Computed values

[PET-MAD-S 1.6 (machine-learned potential)] AgAl (space group Pm-3m, No. 221): volume = 16.6 Å³ per atom [experiment: AgAl (R-3m): volume 17.18 Å³/atom (diffraction)]
[CHGNet 0.3.0 (machine-learned potential)] Zr3In2 (space group R-3m), at 2 GPa: volume = 21.9 Å³ per atom
[rMS-RPBEl] Ir7Zn (space group Fm-3m): volume = 13.9 Å³ per atom
[PET-OMat-S+D3(BJ) (machine-learned potential)] C6H3Cl3 (space group C2/c), -2.4% biaxial strain in the (001) plane: volume = 14.3 Å³ per atom
[HSE06] HfPd8 (space group I4/mmm, No. 139): volume = 15.4 Å³ per atom
[r²SCAN] Nb3VCr2Co2 (space group Pmm2, No. 25): volume = 13.7 Å³ per atom
[PBEsol] Pb4SSe2Te (space group C2/m, No. 12), under biaxial strain of +0.75% in the (001) plane: volume = 29.1 Å³ per atom
[PET-MAD-S 1.6 (machine-learned potential)] CdHg5SSe5 (space group P3m1): volume = 29.0 Å³ per atom